Formula & Space group & System & experimental value & Method & Remark & Result \\
\hline
LuGaAl2O6 & R3, No. 146 & - & - & LDA & - & computed minimum direct band gap 3.659 eV \\
trigonal PtBi2 & P31m, No. 157 & - & - & WC & - & DOS near EF (about ±0.4 eV) 0.413 states/eV per atom \\
TaNb & Pm-3m, No. 221 & at 4 GPa & - & PBE & - & DOS near EF (about ±0.2 eV) 1.427 states/eV per atom; average electron speed at the Fermi level 5.639 10⁵ m/s; isotropic shear modulus μ (Hill approximation) 55.17 GPa; Hill-averaged Young's modulus 151.6 GPa; single-crystal elastic constant C11 280.7 GPa; single-crystal elastic constant C12 160.0 GPa \\
Ag2GaAlS4 & Fmm2, No. 42 & - & - & SevenNet-l3i5+D3(BJ) (machine-learned potential) & - & energy relative to the ordered I-4 structure 23.02 meV atom⁻¹ \\
LiReSbBi & I4/mmm, No. 139 & - & - & r²SCAN & doubtful & net magnetic moment μ 0.13 μB per atom \\
wurtzite GaN & P63mc & - & C44 = 105 GPa (wurtzite, single crystal, bulk), Poisson's ratio = 0.23 (biaxial strain, survey of literature data, x-ray lattice strain), Vickers hardness = 15.1 GPa, longitudinal speed of sound = 7.799 km/s (single crystal, average of measured single-crystal elastic constants), transverse speed of sound = 4.44 km/s (from the single-crystal elastic constants), Debye temperature = 600 K (298 K) & PBE & - & single-crystal elastic constant C44 84.79 GPa; polycrystalline Poisson's ratio ν (Hill average) 0.273; Vickers hardness predicted by an empirical model 14.86 GPa; polycrystalline longitudinal sound velocity 7.419 km/s; polycrystalline transverse sound velocity 4.149 km/s; elastic Debye temperature θD 597.9 K \\
alpha-CsPbI3 & Pm-3m & - & - & PET-OMAD-S+D3(BJ) (machine-learned potential) & - & isotropic shear modulus μ (Hill approximation) 7.63 GPa; Hill-averaged Young's modulus 19.93 GPa; single-crystal elastic constant C11 49.57 GPa; single-crystal elastic constant C12 0.92 GPa; single-crystal elastic constant C44 2.56 GPa; polycrystalline Poisson's ratio ν (Hill average) 0.306 \\
Hf3Si3N8 & Imm2, No. 44 & at 16 GPa & - & HSE06@PBE & - & computed bandgap energy 2.91 eV \\
B2 InTe & - & - & InTe (I4/mcm): formation enthalpy = -71.2 kJ/mol (298.15 K, direct synthesis in a calorimetric bomb) & LDA & - & heat of formation -0.11 eV/atom \\
SiGeO4 & P21, No. 4 & - & - & RPBE & doubtful & hole effective mass mh* harmonically averaged over directions 3.464 m₀ \\
AgCuBr2 & R-3m & - & - & GFN1-xTB (tight binding) & - & computed minimum direct band gap 1.195 eV \\
CdO & Fm-3m & - & volume = 12.95 Å³/atom (diffraction) & optB88-vdW & - & average volume per atom 13.6 Å³/atom \\